Calculated properties

| Formula | Space group | System | Method | Calculated band gap [eV] | measured |
|---|---|---|---|---|---|
| HfSSe | Pnma | - | evGW@r2SCAN | 1.62 | - |
| scheelite-type CaMoO4 | - | (110) in-plane biaxial strain of +1%, no out-of-plane cell relaxation | vdW-DF-cx | 3.59 | unstrained CaMoO4 (tetragonal scheelite, I41/a): band gap = 4.5 eV (single crystal, optical absorption) |